- Ge3S4Se2 (space group P-3m1): rVV10 V/N 21 Å³/atom
- CoRu (space group Cmcm): PET-OMat-S (machine-learned potential) V/N 12 Å³/atom
- AlAs3GaIn (space group Imm2), -1% [010] uniaxial strain: DFT (PBE) V/N 25 Å³/atom
- CdSn2O3 (space group C2/m), -1.2% uniaxial strain along [010]: DFT (PBE) V/N 19 Å³/atom
- Ga2NP (space group P3m1): r2SCAN+D3(BJ) V/N 15 Å³/atom
- 8H-CSi: PET-OMAD-S (machine-learned potential) V/N 10 Å³/atom; vs expt.: volume = 10.34 Å³/atom (8-layer polytype, diffraction)
- rock salt PSc (space group Fm-3m): DFT (PBEsol) V/N 18 Å³/atom; vs expt.: volume = 18.74 Å³/atom (diffraction)
- BaHf2O5 (space group C2/m): MACE-MPA-0 (machine-learned potential) V/N 15 Å³/atom
- RbNaVO3 (space group Cmcm): PBE+U V/N 15 Å³/atom
- GeSi3 (space group P-4m2), +2% biaxial strain in the (100) plane: r2SCAN meta-GGA V/N 21 Å³/atom
- NaFeH4 (space group Cmmm): DFT-LDA V/N 9 Å³/atom
- galena (PbS) (space group Fm-3m): r2SCAN meta-GGA V/N 27 Å³/atom; vs expt.: volume = 25.86 Å³/atom (120 K, diffraction)
- S5Se5Sn3Ti2 (space group P3m1), biaxial ε∥ = +3%, (0001) plane: PBE+D3(BJ) V/N 23 Å³/atom
- Cd2S2SeZn (space group I-4m2): WC V/N 24 Å³/atom
- Mg4SeTe3 (space group Cm): DFT (PBE) V/N 32 Å³/atom
- Hf2O6PbSr (space group Pmm2): MACE-MPA-0 (machine-learned potential) V/N 14 Å³/atom
- CaHfO6SnTi (space group F-43m): DFT (PBEsol) V/N 13 Å³/atom
- diamond cubic Si (space group Fd-3m): r2SCAN+rVV10 V/N 20 Å³/atom; vs expt.: volume = 20.02 Å³/atom (300 K, diffraction)
- ordered Mg0.25Hg0.25Zn0.5Te (space group P-4m2), -2.25% [100] uniaxial strain: DFT (PBE) V/N 32 Å³/atom
- CrMnO4 (space group Cmmm), P = 5 GPa: DFT (PBEsol) V/N 9 Å³/atom; vs expt.: CrMnO4 (Cmcm) at ambient pressure: volume = 12.84 Å³/atom (298 K, diffraction)
- KCuTiN2 (space group P-4m2): DFT (PBEsol) V/N 15 Å³/atom
- Al2MgS4 (space group Fd-3m), biaxial ε∥ = +1%, (001) plane: DFT (PBE) V/N 19 Å³/atom; vs expt.: unstrained Al2MgS4 (Pnma): volume = 19.10 Å³/atom (diffraction)
- ordered Ga1.5Al0.5O3 (space group Cm): PET-OMat-S (machine-learned potential) V/N 11 Å³/atom
- anatase-type O2Zr, +0.5% [001] uniaxial strain: DFT (PBE) V/N 15 Å³/atom; vs expt.: unstrained O2Zr (P21/c): volume = 11.70 Å³/atom (diffraction)
- Al2In3N6Sc (space group P31m), -2.4% [11-20] uniaxial strain: DFT (PBE) V/N 14 Å³/atom
- SnGeSi2O8 (space group I-4m2): SevenNet-l3i5 (machine-learned potential) V/N 10 Å³/atom
- As4OsRu (space group P2/m), +0.75% [001] uniaxial strain: DFT (PBE) V/N 17 Å³/atom
- ordered CsPbCl1.5I1.5 (space group P-4m2), P = 1.5 GPa: DFT (PBE) V/N 42 Å³/atom
- eta-Hf3N2, biaxial ε∥ = -1%, (0001) plane: r2SCAN meta-GGA V/N 14 Å³/atom
- Pb2HfTiO6 (space group Pmm2): SevenNet-0 (machine-learned potential) V/N 14 Å³/atom
- K4PdPt (space group R-3m): DFT (PBEsol) V/N 36 Å³/atom
- O4TaY (space group C2/m): DFT (PBEsol) V/N 15 Å³/atom; vs expt.: O4TaY (P2/c): volume = 12.22 Å³/atom (diffraction)